C, sheet, +1% uniaxial strain in its plane, at right angles to a shortest lattice vector by GGA-PBE (remark: doubtful: the k-mesh, or the interpolation on it, may be too coarse; without LO-TO splitting) => highest zone-center phonon frequency 1571 cm⁻¹
PbCdSSe (Pmm2) by GGA-PBEsol => volume 31 Å³ per atom
silicon dioxide (P6₂22), +2.25% shear strain between [1-100] and [11-20] by non-SCC DFTB (tight binding) => energy relative to the unstrained cell 1.144 meV/atom, shear stress 1.256 GPa
MnFePt₆ (P4/mmm), +1.5% biaxial strain in the (100) plane by WC (remark: doubtful) => spin polarisation near the Fermi level 0.79 %
Sn2GeSi (P3m1), +0.75% biaxial strain in the (0001) plane by GGA-PBE => strain normal to the (0001) plane -0.273 %
Ta2NbN3 (Amm2) by SevenNet-0 (machine-learned potential) => volume 11 Å³ per atom
Sc₂Hf₂Al₃ (P6/mmm) by PET-MAD-S 1.6 (machine-learned potential) => formation energy -0.4 eV per atom
Si3Ge5 (P-43m), +0.5% biaxial strain in the (001) plane by GGA-PBE => volume 23 Å³ per atom
TiIrBr₆ (C2) by HSE => calculated band gap 2.3 eV
ordered Sn₀.₅Ge₀.₅Pb₃ (P4̄2m), at 6 GPa by PW91 => density of states within about 0.2 eV of the Fermi level 0.175 states/eV per atom
CrSSe, ultrathin sheet by GGA-PBE => density of states within about 0.2 eV of the Fermi level 0.722 states/eV per atom, spin polarisation near the Fermi level 85.06 %, largest spin moment on one atom 2.421 μB
monoclinic KO₃Cl, +2.25% shear strain between [100] and [010] by r2SCAN+D4 => lowest optical phonon at the zone centre (negative if imaginary) 56.64 cm⁻¹, mean electronic relative permittivity 2.267, long-wavelength refractive index (mean over directions) 1.506 [lab value: unstrained KO3Cl (monoclinic, P21/m): refractive index 1.409 (at 589 nm, lower of two listed indices)]
PbZnS₂ (Cm), +0.75% biaxial strain in the (010) plane by GGA-PBEsol => calculated smallest direct gap 1.502 eV
YLuO₃ (P3m1) by WC => hole mass (harmonic mean over directions) 0.888 m_e
TeSe₅ (P1), -1% uniaxial strain along [001] by GGA-PBEsol => calculated band gap 0.3 eV
Cu2InGaO4 (Pnnm), +2% biaxial strain in the (100) plane by GGA-PBE => lattice constant a 5.456 Å, lattice constant b 11.84 Å, lattice constant c 3.250 Å, density 5.945 g/cm³, mean distance to the nearest neighbour 1.942 Å, shortest distance from Cu to its first shell of neighbours 1.887 Å
ordered Hf₀.₅Ti₀.₅S₂, ultrathin sheet, +1% biaxial strain in its plane by GGA-PBEsol => electron affinity 5.7 eV
NiAgCu₂ (R3̄m) by PET-OMat-S (machine-learned potential) => volume 13 Å³ per atom
ZrSnHf₂Si₂O₁₂ (C2), -1% uniaxial strain along [010] by LDA => longest distance from Sn to its first shell of neighbours 1.917 Å, mean transverse strain 0.461 %
ordered AlAs₀.₂₅Sb₀.₇₅ (Cm) by PBE0 => calculated band gap 2.1 eV
C15 CaAl₂ (Fd3̄m) by GGA-PBE => volume 22 Å³ per atom [lab value: volume 21.49 Å³/atom (diffraction)]
ordered In₀.₂₅Ga₀.₇₅Se (P3m1), -1% biaxial strain in the (0001) plane by PBEsol+D3 => mean electron effective mass 0.10 electron masses
Ni₄TiPbO₈ (F4̄3m) by r²SCAN (remark: not the ground state) => formation energy -1.6 eV per atom
TiSiO4 (Cmmm) by GGA-PBEsol => hole mass (harmonic mean over directions) 1.787 m_e